Simulation summary

Compound, Space group, System, Theory, Remark, Result, measured
Co2CaO6, P-31m, "ε_[11-20] = +0.75%, uniaxial", HSE12s, "doubtful: the run may have ended in a false, metastable or unconverged electronic or spin state", volume per atom 11.5 Å^3/atom, -
Cd2HgS2Se, Imm2, -, DFT-LDA, -, heat of formation -0.51 eV per atom, -
magnesium sulfate (MgSO4), I-4, -, B1WC, -, volume per atom 17.6 Å^3/atom, MgSO4 (Pnma): volume = 11.35 Å³/atom (diffraction)
wurtzite-stannite Cu2MnSiS4, -, -, DD-r2SCANH, -, theoretical E_g 2.46 eV, -